TlAsS2 (P21/c): calculated and measured properties

Density
- calculated, r2SCAN+rVV10: 5.54 g/cm³
- calculated, DFT (r2SCAN): 5.26 g/cm³
- experiment: 5.53 g/cm³ (lorandite)

Band gap
- calculated, r2SCANh, on the r2SCAN+rVV10 structure: 2.26 eV
- calculated, HLE17, on the r2SCAN+rVV10 structure: 2.06 eV
- calculated, revPBE+D3: 1.42 eV
- calculated, hybrid DFT (HSE06): 2.18 eV
- calculated, G₀W₀@HSE06, on the r2SCAN+rVV10 structure: 2.65 eV
- calculated, r2SCAN+D3: 1.81 eV
- calculated, mBJ, on the r2SCAN+rVV10 structure: 1.97 eV
- calculated, AM05: 1.61 eV
- calculated, DFT-PBEsol: 1.32 eV
- calculated, vdW-DF3-opt2: 1.42 eV
- calculated, PBE0: 3.18 eV
- calculated, DFT (r2SCAN): 1.93 eV
- calculated, DFT-PBE: 1.73 eV
- calculated, LAK, on the r2SCAN+rVV10 structure: 1.97 eV
- experiment: 1.8 eV (lorandite)
- experiment: 2.25 eV (lorandite, single crystal, polarized optical spectroscopy)

Volume
- calculated, DFT-PBE: 28.96 Å³/atom
- calculated, PBE0: 28.26 Å³/atom
- calculated, DFT (r2SCAN): 27.12 Å³/atom
- calculated, hybrid DFT (HSE06): 28.23 Å³/atom
- calculated, HSEsol: 25.58 Å³/atom
- calculated, DFT (LDA): 23.44 Å³/atom
- calculated, SCAN: 26.73 Å³/atom
- calculated, rVV10: 26.78 Å³/atom
- calculated, AM05: 26.72 Å³/atom
- calculated, DFT-PBEsol: 24.95 Å³/atom
- calculated, r2SCAN+D4: 26.56 Å³/atom
- calculated, vdW-DF3-opt2: 25.77 Å³/atom
- calculated, r2SCAN+D3: 26 Å³/atom
- calculated, r2SCANh: 27.19 Å³/atom
- experiment: 25.76 Å³/atom (diffraction)